Simulation summary

* VNbMo6 in Amm2: AM05 D(E) averaged from about 0.2 eV below to about 0.2 eV above EF 0.532 states/eV per atom
* CNTaTi3 in Imm2: r2SCAN+SOC average volume per atom 13.2 Å^3/atom
* CdMgSe3Zn in P21: PBEsol longitudinal acoustic velocity (polycrystalline average) 4.040 km/s, polycrystalline shear wave velocity 1.939 km/s, elastic-constant Debye temperature TD 220.7 K
* 2H-tungsten diselenide, uniaxial [11-20] strain of +1%: GFN1-xTB (tight binding) average volume per atom 19.0 Å^3/atom [measured: unstrained WSe2 (P63/mmc): volume 20.15 Å³/atom (diffraction)]
* Se3V2 in R-3c: PBEsol (remark: not the ground state; doubtful) D(E) averaged from about 0.2 eV below to about 0.2 eV above EF 0.771 states/eV per atom, GH 37.59 GPa, polycrystalline Young's modulus (Hill) 101.1 GPa, C11 121.1 GPa, C12 91.57 GPa, C13 101.9 GPa
* BaP2Pd2Y in P-3m1: PBEsol computed band-gap energy 0.00 eV
* C2NiSc in P4/nmm: r2SCAN average volume per atom 10.2 Å^3/atom
* CN2Ti6Zr3 in C2/m: TM average volume per atom 15.3 Å^3/atom